When Ni3P [Cmcm] is calculated with r²SCAN+rVV10, the volume per atom is 11 Å^3/atom. In experiments on Ni3P (I-4), the volume is 10.98 Å³/atom (diffraction). We ran r2SCAN meta-GGA on Cu7GaSi2 [I4/mmm, #139] and found that its volume per atom is 13 Å^3/atom. When In5Ga3 [Fmmm, #69] is calculated with GGA-PBEsol, the volume per atom is 23 Å^3/atom. We ran rigid-ion Morse (force field) on ZnGeO3 [Ibam, #72] (remark: doubtful: it relaxed to a cell whose proportions differ from the given one's by over 8%) and found that its volume per atom is 14 Å^3/atom. When InGaSb2 [Pmc21, #26] is calculated with GGA-PBEsol, the volume per atom is 31 Å^3/atom. We ran r2SCAN meta-GGA on Ti8Pd2CoCu [C2/m, #12] and found that its volume per atom is 15 Å^3/atom. When VOF3 [P21/c, #14] is calculated with rVV10, the volume per atom is 13 Å^3/atom. Experiment gives it a volume of 13.02 Å³/atom (183 K, diffraction). We ran r²SCAN+rVV10 on Ni10SnSiSe4 [Cmmm, #65] and found that its volume per atom is 15 Å^3/atom. We ran DFT-LDA on Ga4Se3S [Cm, #8] and found that its volume per atom is 23 Å^3/atom. When Mg2Cd2Hg4Te7Se [I4mm] is calculated with GGA-PBEsol, the volume per atom is 26 Å^3/atom. We ran SevenNet-0 (machine-learned potential) on MgZnSSe [P63mc, #186] and found that its volume per atom is 23 Å^3/atom. When Hf2C [R-3m, #166] is calculated with r2SCAN meta-GGA, the volume per atom is 16 Å^3/atom. We ran PET-OMAD-S (machine-learned potential) on CdHg3Mg4S2Se6 [Cm, #8] and found that its volume per atom is 26 Å^3/atom. We ran PET-OMat-S (machine-learned potential) on LaVNiP2 [I-4m2, #119] and found that its volume per atom is 17 Å^3/atom. When Cd2SPo [I-42d, #122] is calculated with GGA-PBEsol, the volume per atom is 30 Å^3/atom. When Tb2Co2Al [Immm] is calculated with GGA-PBEsol, the volume per atom is 17 Å^3/atom. We ran SevenNet-l3i5 (machine-learned potential) on TaW2MoP4 [P-6m2, #187] and found that its volume per atom is 15 Å^3/atom. When Lu2BiO2 [I4/mmm] is calculated with MACE-MPA-0 (machine-learned potential), the volume per atom is 19 Å^3/atom. We ran vdW-DF-cx on YScAl2 [P4/mmm, #123] and found that its volume per atom is 21 Å^3/atom. We ran r²SCAN+rVV10 on Ca4PbTe5 [I4/mmm, #139] and found that its volume per atom is 33 Å^3/atom. We ran GGA-PBEsol on CsNa2TaSe2S2 [Fmm2, #42] and found that its volume per atom is 30 Å^3/atom. We ran r²SCAN+D3(BJ) on Mo3S2Se4 [Cm, #8] and found that its volume per atom is 20 Å^3/atom. When Mn2Fe2Co [R-3m, #166] is calculated with MACE-MPA-0 (machine-learned potential), the volume per atom is 11 Å^3/atom. We ran r2SCAN meta-GGA on Cr4Sn [I4/m, #87] and found that its volume per atom is 13 Å^3/atom.